DFT results

Mo3CrB4 in Amm2 was studied in r2SCAN, where its average spin moment ms per Cr site including the moments it induces equals 1.76 Bohr magnetons. Ta5Ge3C in P63/mcm was studied in r2SCAN, where its formation energy from the elements equals -0.47 eV/atom. Within r2SCAN, the 119Sn Mössbauer spectrum of NiRuSn4 in I4/mcm is found to have a δ(Sn) relative to CaSnO3 or SnO2 of 1.96 mm/s, a QS(Sn) of 0.83 mm/s, a zz component of the Sn electric-field-gradient tensor in its principal axis system of -9.22 ×10²¹ V/m² and an EFG asymmetry (Sn) of 0.76. CsNaAgAs in P21/m was studied in r²SCAN+rVV10 shifted to the HSE06 gap, where its calculated onset energy in excess of the band gap Eg equals 0.31 eV, its photon energy at which the direct absorption coefficient reaches 10 μm⁻¹ equals 1.88 eV, its direct absorption coefficient at 589 nm equals 17 per μm and its ideal solar cell efficiency η (thickness L = 0.5 μm, direct absorption) equals 22.2 %. RbUTeSe in R3m was studied in r²SCAN+rVV10, where its Nv at 300 K equals 2.8e+20 cm^-3, its splitting between the top valence band and the next same-spin band equals 0.13 eV and its depth of the opposite-spin valence-band top below the VBM equals 1.76 eV. Within r2SCAN, HfNbCuSi2 in C2/m is found to have an elastic shear modulus of 110 GPa, a modulus of elasticity of 274 GPa, a ν of 0.25, a density ρ of 8.61 g/cm3, a bulk modulus of 180 GPa and a universal anisotropy of 0.14. Within r2SCAN, RbGa3P6O20 in C2221 is found to have a 3p orbital population per P atom (occupied states) of 1.1, an occupied P 3p band center relative to the valence band maximum of -5.32 eV, a 2p orbital population per O atom (occupied states) of 5.0 and an occupied O 2p band center relative to the valence band maximum of -2.76 eV. Cs2CuI2Cl4 in I4/mmm was studied in r²SCAN+rVV10, where its ΔE_hull equals 37 meV/atom, its E_coh equals 2.85 eV/atom, its density ρ equals 4.17 g/cm3 and its ΔHf (incl. SOC) equals -1.311 eV/atom. Within r2SCAN, NpAl4 in Imma is found to have a largest local spin moment inside an integration sphere of 3.63 Bohr magnetons. NiScF6 in R-3 was studied in r²SCAN+U, where its average spin moment ms per Ni site including the moments it induces equals 3 Bohr magnetons. KYCrCl6 in C2/c was studied in r²SCAN+U+rVV10, where its net magnetization equals 0.18 T. Within r2SCAN, Ca2RuAl3 in R-3m is found to have a magnitude of CQ(Ru) of 5.19 MHz, a highest Ru NQR frequency of 1.56 MHz, a zz component of the Al electric-field-gradient tensor in its principal axis system of -2.77 ×10²¹ V/m², an EFG asymmetry (Al) of 0.06, a magnitude of CQ(Al) of 9.83 MHz and a highest Al NQR frequency of 2.95 MHz. C11H7Cl3N2O in P-1 was studied in r²SCAN+rVV10, where its atomic volume equals 11.8 Å³/atom. Experiment gives it a volume of 12.67 Å³/atom (294 K, diffraction). GdBi2O4At in P4/mmm was studied in r2SCAN, where its me* equals 0.18 m₀. Within r²SCAN + SOC, CoAsO4 in C2/m is found to have a spin splitting ΔEVB of 0.00 meV, a linear spin-splitting coefficient for holes of 0.00 eV Å, a spin-splitting energy ΔE (CB) of 0.00 meV and a spin-splitting coefficient α for conduction electrons of 0.00 eV Å. Within r²SCAN+rVV10, GaPBr in R-3m is found to have a me* of 0.24 m₀. Na2TlVBr6 in P1 was studied in r²SCAN+U+rVV10, where its calculated smallest valence-to-conduction band separation at the same k-point equals 1.27 eV and its calculated Eg^SOC equals 1.13 eV. Within r2SCAN, YGe2 in Cm (remark: metallic, and in good metals electrons carry most of the heat) is found to have a Pugh ratio (K/G) of 1.65, a vl of 4.72 km/s, a shear wave velocity of 2.73 km/s, a Debye-averaged speed of sound of 3.03 km/s, a ΘD of 323 K and a minimal lattice thermal conductivity (k_min) of 0.73 W/(m K). Within r²SCAN+rVV10, C14H40N12O12Pt2 in P-1 is found to have a calculated bandgap of 3.67 eV. BaNi2Cu3 in Cmcm was studied in r2SCAN, where its volume-specific absorption cross-section σ_abs/V of a small sphere in H₂O (400–700 nm) equals 19 μm²/μm³ and its volume-specific absorption cross-section σ_abs/V of a small sphere in H₂O (700–1350 nm) equals 5.0 μm²/μm³. SrAu3Sb in Cmcm was studied in r²SCAN+rVV10, where its magnitude of CQ(Sb) equals 53.6 MHz and its highest Sb NQR frequency equals 15.7 MHz. Zr4PdSn in P4/mcc was studied in r2SCAN, where its mean Zr Bader volume equals 19.8 Å³, its mean Pd Bader volume equals 23.8 Å³ and its mean Sn Bader volume equals 27.1 Å³. Within r2SCAN, La4RuSn in C2/c is found to have a net magnetization of 0.038 T and a spin polarization P at the Fermi energy of -19 %. Within r2SCAN, Ca4Pd in I41/amd is found to have an ωp of 2.79 eV, an RMS Fermi velocity of 4.20 ×10⁵ m/s, a ρλ of 28.1 ×10⁻¹⁶ Ω m², a lowest plasma frequency ωp of 2.76 eV, a highest plasma frequency ωp in any direction of 2.87 eV and a resistivity–mean free path product along the best axis of 26.1 ×10⁻¹⁶ Ω m². NaYW2O8 in I-4 was studied in r2SCAN, where its effective mass of conduction electrons within the a–b plane equals 1.8 m₀ and its me* along c equals 42 m₀. Within r2SCAN, V8N in P42/mnm is found to have a calculated bandgap of 0.00 eV. Within r²SCAN+rVV10 shifted to the HSE06 gap, La2AuInSe5 in Cmc21 is found to have a long-wavelength index of refraction of 2.99, an electronic part of the relative permittivity (εel) of 8.95, a n at 589 nm of 3.55, a birefringence Δn at long wavelengths of 0.046, a birefringence value (Δn) at λ = 589 nm of 0.271 and a photon energy at which the direct absorption coefficient reaches 1 μm⁻¹ of 1.87 eV. ordered Cs0.5Rb0.5GdS2 in P-6m2 was studied in r²SCAN+rVV10, where its conduction-band density-of-states effective mass equals 1.1 m₀, its Nc at 300 K equals 2.7e+19 cm^-3, its CB1–CB2 separation within the CBM spin channel equals 0.00 eV, its mh* equals 1.3 m₀, its hole DOS effective mass equals 3.7 m₀ and its Nv at 300 K equals 1.8e+20 cm^-3. Pd5SnBi in P4/mmm was studied in r2SCAN, where its ωp equals 4.40 eV, its RMS Fermi velocity equals 6.85 ×10⁵ m/s, its ρλ equals 18.0 ×10⁻¹⁶ Ω m², its lowest plasma frequency ωp equals 4.04 eV, its highest plasma frequency ωp in any direction equals 5.06 eV and its resistivity–mean free path product along the best axis equals 14.4 ×10⁻¹⁶ Ω m². C10H11Cl2N3Pd in P-1 was studied in r²SCAN+rVV10, where its ΔE_hull equals 239 meV/atom, its E_coh equals 4.73 eV/atom and its density ρ equals 1.99 g/cm3. Y3MgAl in Cmcm was studied in r2SCAN, where its mean Y Bader volume equals 23.2 Å³, its mean Mg Bader volume equals 21.1 Å³ and its mean Al Bader volume equals 42.5 Å³. Li3NpS4 in P2/c was studied in r2SCAN, where its 6d orbital population per Np atom (occupied states) equals 2.7, its 5f orbital population per Np atom (occupied states) equals 3.9, its occupied Np 5f band center relative to the valence band maximum equals -1.25 eV, its 3p orbital population per S atom (occupied states) equals 4.7 and its occupied S 3p band center relative to the valence band maximum equals -2.16 eV.